Computed values

- tetragonal MgHgS2 in No. 122: PET-OMat-S (machine-learned potential) bulk modulus B 52 GPa
- MnCu4ZnAl2 in P4/mmm: r2SCAN meta-GGA computed energy band gap 0.00 eV
- Ca2Ni3CuSiGe in P3m1, 2 + 2 superlattice: HSE06 hybrid DFT computed energy band gap 0.00 eV
- Zr2TeSe in Pmc21: DFT (PBEsol) heat of formation -1.11 eV atom⁻¹
- trigonal K6OSeS in No. 156, 1 + 1 superlattice: MACE-MPA-0 (machine-learned potential) ΘD (elastic) 249.0 K
- Sc4As2BiSb in R-3m, 1 + 1 superlattice: PET-OMat-S (machine-learned potential) shear modulus (VRH average) 35.85 GPa, VRH-averaged elastic modulus E 92.01 GPa, elastic tensor component C11 111.5 GPa, elastic tensor component C12 40.67 GPa, elastic tensor component C13 56.48 GPa, elastic tensor component C33 107.7 GPa
- 1T-ZrTe2 in No. 164: HSE06+D3(BJ) computed energy band gap 0.00 eV
- A15 V3Pd in Pm-3n: DFT (PBEsol) volume per atom 13.4 A^3/atom [measured: volume 13.96 Å³/atom (diffraction)]
- tetragonal TiGeO4 in No. 113, 2 + 2 superlattice: HSEsol threshold energy for strong absorption (10 per micrometer) 4.479 eV, reflectance at 589 nm 15.05 %, refractive index at 589 nm 2.268, extinction coefficient at 589 nm 0.000, refractive index at 193 nm 1.795, extinction coefficient at 193 nm 0.939
- tetragonal Hg2OTe in No. 122: SevenNet-l3i5 (machine-learned potential) (remark: doubtful: it relaxed to a cell whose proportions differ from the given one's by over 8%) heat of formation -0.13 eV atom⁻¹
- trigonal AlAg in No. 164, 2 + 2 superlattice: HSE06 hybrid DFT volume per atom 17.0 A^3/atom [measured: AlAg (R-3m): volume 17.18 Å³/atom (diffraction)]
- Li2MnBr2Cl2 in Pmm2, 2 + 2 superlattice: r2SCAN meta-GGA (remark: doubtful) hole effective mass mh* harmonically averaged over directions 2.118 m0
- orthorhombic Mn2FePb3 in No. 65: DFT (PBEsol) heat of formation 0.33 eV atom⁻¹
- monoclinic RhCo4 in No. 12: DFT (PBEsol) total magnetic moment per atom 1.45 μ_B/atom
- cubic Hf3Sn in No. 223: BLYP D(E) averaged from about 0.4 eV below to about 0.4 eV above EF 1.140 states/eV per atom
- Mg2Cd4S4TeSe in Cm: MACE-MPA-0 (machine-learned potential) volume per atom 27.6 A^3/atom